Within GGA-PBE, MoNb₃N₄ (space group P6̄m2, hexagonal) is found to have an atomic volume of 11 Å^3/atom.
LiSbHf₂O₆ (space group I4̄2m, tetragonal) was studied in SevenNet-0 (machine-learned potential), where its atomic volume equals 13 Å^3/atom.
Within GGA-PBEsol, PtRhW₆ (space group P4/mmm, tetragonal) (-2% biaxial strain in the (001) plane) is found to have an atomic volume of 15 Å^3/atom.
AlInO₃ (space group R32, rhombohedral) (+1.6% biaxial strain in the (11-20) plane) was studied in MACE-MPA-0 (machine-learned potential), where its atomic volume equals 11 Å^3/atom.
Within DFT-LDA, SnAsGe₂ (space group Pmm2, orthorhombic) is found to have an atomic volume of 20 Å^3/atom.
Au₃CsSe₂ (space group P3̄m1, trigonal) (-2.25% biaxial strain in the (10-10) plane) was studied in r²SCAN, where its atomic volume equals 31 Å^3/atom. Experimentally, unstrained Au3CsSe2 (P-3m1) has a volume of 29.64 Å³/atom (diffraction).
Ga₂CS (space group P3m1, trigonal) was studied in GGA-PBEsol (remark: doubtful), where its atomic volume equals 16 Å^3/atom.
Ge₅Si₇ (space group P3m1, trigonal) (-1% biaxial strain in the (10-10) plane) was studied in PET-OMat-S (machine-learned potential), where its atomic volume equals 21 Å^3/atom.
Within GGA-PBEsol, aluminum tantalate (space group P4̄2₁m, tetragonal) is found to have an atomic volume of 11 Å^3/atom. Experiment gives AlTaO4 (C2/m) a volume of 11.73 Å³/atom (diffraction).
Within rev-vdW-DF2, AlAuLa₂Se₅ (space group P3m1, trigonal) is found to have an atomic volume of 28 Å^3/atom.
Within PBE+D3(BJ), ordered W₀.₇₅Mo₀.₂₅S₂ (space group Pmm2, orthorhombic) (-3.6% biaxial strain in the (010) plane) is found to have an atomic volume of 16 Å^3/atom.
NiCu2Ag (space group P4/mmm) was studied in WC, where its atomic volume equals 13 Å^3/atom.
Within CHGNet 0.3.0+D3(BJ) (machine-learned potential), vacancy-ordered double perovskite Rb2SnBr6 (space group Fm-3m) (-2.25% biaxial strain in the (001) plane) is found to have an atomic volume of 33 Å^3/atom.
Within GGA-PBEsol, Mn3NiN (space group P-4m2) is found to have an atomic volume of 10 Å^3/atom. Measurements on Mn3NiN (Pm-3m) find a volume of 11.74 Å³/atom (diffraction).
KAs₄O₆I (space group P6/mmm, hexagonal) (+1.5% biaxial strain in the (0001) plane) was studied in GGA-PBE, where its atomic volume equals 20 Å^3/atom. Experiment gives unstrained KAs4O6I (P6/mmm) a volume of 18.35 Å³/atom (diffraction).
Within GGA-PBE, ordered Ta₀.₅Nb₀.₅N (space group Cm, monoclinic) is found to have an atomic volume of 11 Å^3/atom.
SnMoS₄ (space group P6̄m2, hexagonal) was studied in r2SCAN+D3(BJ), where its atomic volume equals 20 Å^3/atom.
Within GGA-PBEsol, Ge₂SiN₄ (space group Pm, monoclinic) (+1% biaxial strain in the (001) plane) is found to have an atomic volume of 12 Å^3/atom.
RuNbN₂Br₂ (space group P6̄m2, hexagonal) was studied in PET-OMat-S (machine-learned potential) (remark: doubtful: it relaxed to a cell whose proportions differ from the given one's by over 8%), where its atomic volume equals 19 Å^3/atom.
Within GGA-PBEsol, CuPbNa₂Br₆ (space group Fm3̄m, cubic) is found to have an atomic volume of 31 Å^3/atom.
TiZrHfN₃ (space group P3m1, trigonal) (+2.25% biaxial strain in the (0001) plane) was studied in SevenNet-0 (machine-learned potential), where its atomic volume equals 11 Å^3/atom.
GeSiN₂O (space group Cm, monoclinic) was studied in GGA-PBEsol, where its atomic volume equals 13 Å^3/atom.
Within PET-OMAD-S (machine-learned potential), In3GaP2As2 (space group P-4m2) is found to have an atomic volume of 25 Å^3/atom.
hafnium digermanide (space group Cmcm, orthorhombic) (+1% biaxial strain in the (001) plane) was studied in PET-OMAD-S (machine-learned potential), where its atomic volume equals 18 Å^3/atom. In the lab, unstrained HfGe2 (Cmcm) shows a volume of 18.03 Å³/atom (diffraction).
ZrCo3B2 (space group P6/mmm) was studied in GGA-PBE, where its atomic volume equals 10 Å^3/atom. When ZrCo3B2 (P6/mmm) is measured, the volume is 10.39 Å³/atom (diffraction).
Within MACE-MPA-0+D3(BJ) (machine-learned potential), alpha-antimony trioxide (-0.5% biaxial strain in the (001) plane) is found to have an atomic volume of 17 Å^3/atom. Experimentally, unstrained Sb2O3 (Fd-3m) has a volume of 17.34 Å³/atom (diffraction).
NbSTe (space group P6̄m2, hexagonal) was studied in PBE+D3(BJ), where its atomic volume equals 21 Å^3/atom.
NaPF₄ (space group Cmcm, orthorhombic) was studied in r²SCAN, where its atomic volume equals 15 Å^3/atom.
Within PET-MAD-S 1.6 (machine-learned potential), TaZrC₂ (space group P4/mmm, tetragonal) (-1.6% biaxial strain in the (001) plane) is found to have an atomic volume of 12 Å^3/atom.
Within PET-OMat-S (machine-learned potential), V6GaPb (space group Pm-3) is found to have an atomic volume of 15 Å^3/atom.
ordered WTiS₃.₅Se₀.₅ (space group Cm, monoclinic) was studied in rev-vdW-DF2, where its atomic volume equals 19 Å^3/atom.
Within DFT-LDA, cobalt aluminate spinel is found to have an atomic volume of 9 Å^3/atom.